Simulation summary

crystal, space group, case, functional, result, lab value
tungsten disulphide, -, "freestanding sheet, in-plane strain: +1%, biaxial", r2SCAN, E(ε) − E(0) 3.391 meV/atom; avg. in-plane σ2D (tension > 0) 1.869 N/m, -
cubic ZrO2, Fm-3m, at 9 GPa, LDA, average volume per atom 10.3 Å^3/atom, ZrO2 (Fm-3m) at ambient pressure: volume 11.34 Å³/atom (diffraction)
Pt₃SSe₉V₂, "P3m1, no. 156", +0.75% shear deformation between [0001] and [11̄00], PBE+D3(BJ), total magnetic moment per atom 0.17 μB per atom, -
TaV, Cmmm, -, vdW-DF-cx, average volume per atom 15.6 Å^3/atom, -